{"formula": "MgMn2S4", "sg": "No. 141", "xc": "DFT-r2SCAN", "formation energy per atom [eV/atom]": -1.1}
{"formula": "IrGe", "sg": "No. 62", "experiment": "formation enthalpy = -66.21 kJ/mol (direct synthesis calorimetry)", "xc": "the RPA on formation and cohesion (on r2SCAN's orbitals)", "RPA cohesive energy [eV/atom]": 5.87, "RPA-calculated E_form [eV/atom]": -0.32}